{"compound": "Sc8Al24CN32", "space_group": "#1", "system": "no spin", "method": "DFT (r2SCAN)", "energy of formation [eV per atom]": -1.50}
{"compound": "Sn2PdLi", "space_group": "#160", "method": "DFT (r2SCAN)", "energy of formation [eV per atom]": -0.41}
{"compound": "CuY3GeSe7", "space_group": "#173", "method": "DFT (r2SCAN)", "energy of formation [eV per atom]": -1.48}
{"compound": "Zr6Li2BCl15", "space_group": "#139", "method": "r2SCAN+rVV10", "energy of formation [eV per atom]": -2.10}
{"compound": "Pb4Se3S", "space_group": "#123", "method": "r2SCAN+rVV10", "energy of formation [eV per atom]": -0.66}
{"compound": "Ba7ZnW8O32", "space_group": "P1", "system": "no spin", "method": "B3LYP", "energy of formation [eV per atom]": -2.79}
{"compound": "melilite-type strontium magnesium disilicate", "method": "DFT (r2SCAN)", "energy of formation [eV per atom]": -3.25, "measured": "formation enthalpy = -921.74 kcal/mol, or -3.3309 eV/atom (298 K)"}
{"compound": "Fe2Ir", "space_group": "P4/mmm", "method": "DFT (r2SCAN)", "energy of formation [eV per atom]": -0.14}
{"compound": "NiAs-type PtSb", "method": "r2SCAN+rVV10", "energy of formation [eV per atom]": -0.42, "measured": "formation enthalpy = -105 kJ/mol, or -0.545 eV/atom (298.15 K, direct synthesis calorimetry)"}
{"compound": "AuScS2", "space_group": "R-3m", "method": "r2SCAN+rVV10", "energy of formation [eV per atom]": -1.37}
{"compound": "Co3Ni7", "space_group": "C2/m", "method": "DFT (r2SCAN)", "energy of formation [eV per atom]": 0.00}
{"compound": "Al2Sr3As4", "space_group": "#15", "method": "DFT (r2SCAN)", "energy of formation [eV per atom]": -1.17}
{"compound": "Ag2InGaO4", "space_group": "P2/m", "method": "DFT (r2SCAN)", "energy of formation [eV per atom]": -1.30}
{"compound": "spinel zinc gallate", "method": "r2SCAN+rVV10", "energy of formation [eV per atom]": -2.07}
{"compound": "Ni13Y3B2", "space_group": "#191", "method": "DFT (r2SCAN)", "energy of formation [eV per atom]": -0.40}
{"compound": "ZnCdMg2O4", "space_group": "#121", "method": "r2SCAN+rVV10", "energy of formation [eV per atom]": -2.14}